First-principles data

TiGeSi (#44), substitutional Al on the Ge site, 20% Al doping | DFT-r2SCAN | cell length a: 3.003 Å | b-axis lattice constant: 3.488 Å | cell parameter along the c axis: 8.602 Å | ⟨dNN⟩ (dopant site, 12-fold coordination): 2.774 Å | atomic volume change ΔΩ/Ω0: 0.199 %
rock-salt LuS (Fm-3m) | PBE+D3(BJ) | density of states within about 0.2 eV of the Fermi energy: 0.402 states/eV per atom | mean carrier speed at the Fermi energy: 9.561 10⁵ m/s
molybdenum, (001) surface plane, 7.9 Å thick layer | DFT-PBE | specific surface energy: 3.32 J/m^2 [measured: Mo (bcc, Im-3m): mean surface energy = 2.2 J/m²]
Ti₂NbCo₉ (#65), substitutional Ni on the Co site (site 3 of 4), 5.56% Ni doping | DFT-PBEsol | density of states within about 0.4 eV of the Fermi energy: 1.283 states/eV per atom
IrPtSi2 (P21/m), (010) surface, 5.3 Å film | DFT-PBE | computed VBM–CBM gap: 0.00 eV
InAlS3 (Cm), sheet, 3 layers | HSE06@PBE | computed VBM–CBM gap: 1.80 eV
ordered Mg₀.₅Zn₀.₅Te (#156), neutral Mg vacancy, 36-atom simulation cell, with respect to the elemental phases | PET-MAD-S 1.6 (machine-learned potential) | formation energy: 3.49 eV
Ti₃InN₄ (#221), substitutional O on the N site (next to 6 Ti), 1 in every 16 substituted | DFT-PBEsol | density of states within about 0.4 eV of the Fermi energy: 0.386 states/eV per atom
rutile chromium dioxide (#136), (001) surface plane, 5.8 Å thick layer | DFT-PBEsol (remark: doubtful) | largest local magnetic moment (spin contribution): 2.007 μB
Sc₂Nb₂AuAg (#8), (010) surface plane, 4.5 Å thick layer | DFT-PBE | mean nearest-neighbour (NN) spacing: 2.801 Å | film thickness t from the outermost nuclear positions: 3.258 Å | shortest interatomic distance: 2.437 Å
Ga₃As₂Sb (#44), (100) surface plane, 8.3 Å thick layer | DFT-PBEsol | mean nearest-neighbour (NN) spacing: 2.483 Å | film thickness t from the outermost nuclear positions: 6.973 Å | shortest interatomic distance: 2.442 Å
Al2PAs (R3m), (11-20) surface, 6.0 Å film | DFT-PBE | electron affinity χ: 5.08 eV
Sn2S2SeTe (P3m1), neutral Sn vacancy (next to 3 S and 3 Se), 24-atom cell | PBE+D3(BJ) (remark: doubtful) | density of states within about 0.4 eV of the Fermi energy: 0.294 states/eV per atom
HfTa₂C₃ (#71), (001) surface plane, 4.8 Å thick layer | DFT-PBE | density of states within about 0.2 eV of the Fermi energy: 0.668 states/eV per atom
VFePd3Ni3 (P-4m2) | DFT-PBEsol | cell length a: 3.682 Å | cell parameter along the c axis: 7.366 Å | crystal density: 10.01 g cm⁻³ | mean nearest-neighbour (NN) spacing: 2.572 Å | average distance from Fe to its 12 nearest neighbors: 2.576 Å
AgLiS (#63), (100) surface plane, 4.5 Å thick layer | DFT (LDA) | VBM depth below vacuum: 5.72 eV
MoSTe (R3m), sheet, 2 layers | PBE+D3(BJ) | cleaving energy: 0.80 J/m^2
CoAu₃ (#221) | DFT-PBE (remark: not the ground state) | density of states within about 0.4 eV of the Fermi energy: 0.900 states/eV per atom | spin polarization near the Fermi level: -63.03 % | isotropic shear modulus μ (Hill approximation): 17.16 GPa | Young's modulus E in the Hill approximation: 49.42 GPa | largest local magnetic moment (spin contribution): 1.925 μB | mixing energy relative to Au and Co in the Fm3̄m structure: 223.4 meV per atom
cristobalite-type aluminum phosphate (#82), (100) surface plane, 10.2 Å thick layer | PBE0@PBE | computed smallest direct gap: 6.417 eV
Cu2Sb (P4/nmm) | DFT-PBE | density of states within about 0.2 eV of the Fermi energy: 0.317 states/eV per atom
CuPt-type In₀.₅Ga₀.₅P, substitutional Pb on the In site, 1 in every 7 substituted | mBJ | net spin magnetization integrated over the cell: 1 μB | largest local magnetic moment (spin contribution): 0.167 μB
CoCuAl (#216), (110) surface plane, 3.9 Å thick layer | DFT-PBEsol | mean nearest-neighbour (NN) spacing: 2.366 Å | film thickness t from the outermost nuclear positions: 2.636 Å | shortest interatomic distance: 2.358 Å
rosiaite-type lead metaantimonate | CHGNet 0.3.0 (machine-learned potential) | atomic volume: 15.2 Å^3/atom [measured: volume = 14.49 Å³/atom (diffraction)]
TaPtS₃Se (#6), 2D slab, 1 ML | DFT (LDA) | density of states within about 0.2 eV of the Fermi energy: 0.645 states/eV per atom